formula; space group; case; theory; remark; result; expt.
trigonal LaAlSi2 (lanthanum aluminum silicide); P-3m1; (10-13) facet; r²SCAN; -; surface energy σ 0.92 J m-2; -
orthorhombic KSc2F7 (potassium scandium fluoride); Cmmm; -; r²SCAN; -; "mass density 3.12 g/cm^3; energy relative to competing phases -23 meV atom⁻¹; crystal binding energy relative to isolated atoms 5.57 eV/atom"; -
MnP-type WP (011) surface; -; -; GGA-PBE; -; work function φ 4.94 eV; -
Sr2AlH4I3; P21; -; r²SCAN; -; volume per atom 27.9 Å³ per atom; -
triclinic K4GeO4; P-1; -; r²SCAN; -; volume per atom 18.3 Å³ per atom; volume 18.37 Å³/atom (diffraction)
orthorhombic Sc2O2ICl (001) surface; Pmmn; -; r²SCAN+rVV10; -; "ionization energy (IE) calculated with a semilocal XC functional 6.28 eV; semilocal electron affinity χ = E_vac − EC 3.99 eV"; -
rhombohedral AlLaO3; R-3c; -; r²SCAN; without LO-TO splitting; maximum zone-center phonon frequency (no LO-TO splitting) 767 cm-1; -
BiThI7; C2/m; -; r²SCAN+rVV10; -; magnetic moment 0.00 μB per atom; -
half-Heusler RuNbSb (331) surface; F-43m; -; r²SCAN+rVV10; may be polar; surface energy σ 2.38 J m-2; -
trigonal Na2PbF6 (sodium lead fluoride); P-31m; -; HSE; -; theoretical direct gap Eg^dir 5.72 eV; -
orthorhombic K2PdP2 (potassium palladium phosphide); Cmcm; -; HISS; -; "band gap calculated with HISS 1.96 eV; offset of the lowest direct gap above the band gap calculated with HISS 0.25 eV"; -
hexagonal intermetallic Ni2ZrAl (10-12) surface; P6_3/mmc; spin polarization neglected; r²SCAN; -; surface energy σ 2.10 J m-2; -
sulvanite Cu3NbS4; P-43m; -; HSE06+D3; -; volume per atom 19.8 Å³ per atom; volume 20.80 Å³/atom (294 K, diffraction)
HfSi2PoO8; I-4; -; HSE; -; theoretical direct gap Eg^dir 5.64 eV; -
orthorhombic intermetallic CaPdAl2 (010) surface; Cmcm; -; RPBE; -; adsorption energy of intact N2 (RPBE) -0.17 eV; -
NaLaSiSe4; Ama2; -; r²SCAN+rVV10; -; volume per atom 25.9 Å³ per atom; -
orthorhombic Ba2ZnP2 (barium zinc phosphide); Ibam; -; HSE; -; theoretical direct gap Eg^dir 1.39 eV; -
Cu on Pd(100) at −2% strain, at 300 K and 0.02 ML/s; -; -; GGA-PBE; -; "terrace diffusion barrier 0.634 eV; step-descent barrier 0.487 eV"; -
Ir/ZnS(3 ML)/Si(110); -; -; GGA-PBEsol; -; "log10 DOS at mid-gap 12.75 per eV and cm²; W_sep 1.26 J m-2"; -
SnSe with Li impurities at 10^19.62 cm⁻³, grown at 570 °C under conditions corresponding to 1 on a scale from anion-poor (0) to anion-rich (1); -; -; r²SCAN; -; "log10 hole carrier concentration (cm-3) 20.19; log10(compensating charge concentration [cm^-3]) 14.63; log10 dopant solubility [cm^-3] 20.21; dopant chemical potential relative to saturation -0.133 eV"; -
orthorhombic ZnIn2Se4 (zinc indium selenide); Pmm2; -; HSE; -; theoretical direct gap Eg^dir 1.06 eV; ZnIn2Se4 (alloy, I-42m): smallest direct gap 1.82 eV
rhombohedral SmSI (0001) surface; R-3m; -; rev-vdW-DF2; 4f levels left out; E_vac − E_VBM 6.47 eV; -
anatase-type TaON; -; -; r²SCAN; -; "mass density 8.93 g/cm^3; energy relative to competing phases 74 meV atom⁻¹; crystal binding energy relative to isolated atoms 7.30 eV/atom"; -
AgInTe2; I-42d; -; r²SCAN+rVV10; -; magnetic moment 0.00 μB per atom; -